Computed values

compound  space group  system  method  remark  result  lab value
rhombohedral Zn<sub>4</sub>MgSe<sub>2</sub>Te<sub>3</sub>  R3m, rhombohedral  -  PET-OMat-S (machine-learned potential)  without LO-TO splitting  top zone-centre optical mode 292 cm⁻¹  -
monoclinic GaLaSe<sub>2</sub>  P2<sub>1</sub>, monoclinic  ε<sub>biax</sub> = +3% in the (001) plane  HSE  -  lowest zone-center optical phonon frequency (negative if imaginary) 57.81 cm⁻¹  -
tetragonal Al<sub>8</sub>Cu<sub>2</sub>RhTi  P422, tetragonal  -  optB88-vdW  -  volume per atom 16.3 A^3/atom  -
tetragonal TiZrSi  I4/mmm, tetragonal  ε<sub>biax</sub> = +2.4% in the (001) plane  r²SCAN  -  relative change in the (001) interplanar spacing -1.276 %  -
tetragonal Ga<sub>2</sub>ZnPd<sub>4</sub>Sc  P4/mmm, tetragonal  -  HSE  -  volume per atom 15.2 A^3/atom  -
tetragonal CuNi<sub>3</sub>Mn<sub>2</sub>  P4/mmm, tetragonal  -  r²SCAN  -  bulk modulus B<sub>0</sub> 159 GPa  -
tetragonal KCsH<sub>2</sub>I<sub>4</sub>  I422, tetragonal  -  vdW-DF-cx  -  C<sub>13</sub> 7.57 GPa; C<sub>33</sub> 13.01 GPa; C<sub>44</sub> 1.08 GPa; Poisson's ratio (Hill) 0.374; v<sub>L</sub> (polycrystal) 2.036 km s⁻¹; v<sub>t</sub> (polycrystal) 0.914 km s⁻¹  -
PbWO5  Cm  -  HSE  -  calculated band gap 1.80 eV  -
PbCdSn2Se4  Pmmm  -  N12  -  formation energy per atom -0.40 eV/atom  -
rock salt TaC  -  ε<sub>biax</sub> = -0.5% in the (110) plane  HSE  -  density of electronic states g(E) within roughly 0.2 eV on either side of the Fermi level 0.256 states/eV per atom; mean carrier speed at the Fermi energy 11.71 10⁵ m/s; strain energy 1.181 meV/atom; average of the two in-plane principal stresses (tension taken as positive) -3.606 GPa  -
orthorhombic Al<sub>4</sub>Rh<sub>3</sub>Ru  Pmmm, orthorhombic  -  HSE  without LO-TO splitting  top zone-centre optical mode 363 cm⁻¹  -
tetragonal Cd<sub>2</sub>GeSiAs<sub>4</sub>  I-4, tetragonal  -  WC  -  volume per atom 24.5 A^3/atom  -
ZrAu2Ga  Fm-3m  on the lattice of ZrCu2Ga  r²SCAN  doubtful  mean carrier speed at the Fermi energy 8.264 10⁵ m/s  -
cubic perovskite FeCaO<sub>3</sub>  Pm-3m, cubic  -  PET-OMat-S (machine-learned potential)  -  volume per atom 11.2 A^3/atom  -
trigonal ZnCdMg<sub>4</sub>O<sub>6</sub>  P-3m1, trigonal  under uniaxial strain of -0.8% in the [0001] direction  mBJ  -  calculated lowest direct band-gap energy E<sub>dir</sub> 3.763 eV  -
rhombohedral NaTe  R3m, rhombohedral  -  HSE  -  density ρ 3.852 g/cm^3; average nearest-neighbor distance 3.002 Å; cell length a 4.995 Å; c lattice constant 18.03 Å; average distance from the Te site to its first coordination shell 2.813 Å  -
tetragonal InAgSe<sub>2</sub>  -  -  SevenNet-0 (machine-learned potential)  -  volume per atom 29.1 A^3/atom  volume 27.27 Å³/atom (diffraction)
orthorhombic Cu<sub>2</sub>VNb<sub>2</sub>  Fmmm, orthorhombic  -  HSE  -  density of electronic states g(E) within roughly 0.4 eV on either side of the Fermi level 0.468 states/eV per atom  -
tetragonal ZnCd<sub>4</sub>SeTe<sub>4</sub>  I-4m2, tetragonal  ε<sub>biax</sub> = -1.5% in the (001) plane  HSE  -  calculated lowest direct band-gap energy E<sub>dir</sub> 1.449 eV; strain energy 2.214 meV/atom; average of the two in-plane principal stresses (tension taken as positive) -0.730 GPa  -
monoclinic WPb<sub>2</sub>O<sub>5</sub>  C2/c, monoclinic  -  HSE12  -  volume per atom 15.0 A^3/atom  -
rhombohedral SnPb<sub>4</sub>Te<sub>5</sub>  R-3m, rhombohedral  -  HSEsol  -  calculated lowest direct band-gap energy E<sub>dir</sub> 0.923 eV  Pb0.8Sn0.2Te (alloy, Fm-3m): band gap 0.21 eV (300 K, p-type, electrolyte contact, near-surface region, capacitance-voltage extrapolation)
orthorhombic VScB<sub>4</sub>  Immm, orthorhombic  -  r²SCAN  -  bulk resistivity at room temperature 12.1 μΩ cm  -
antiperovskite Mn4N  Pm-3m  +1.5% uniaxial strain along [001], other dimensions held  PET-OMat-S (machine-learned potential)  -  strain energy 2.496 meV/atom; σ<sub>uniaxial</sub> (tensile > 0) 5.019 GPa  -
rhombohedral AlCoIrTa  R3m, rhombohedral  -3% biaxial strain parallel to (110), zero out-of-plane strain  DFT-LDA  -  magnetization M 0.00 μB/atom  -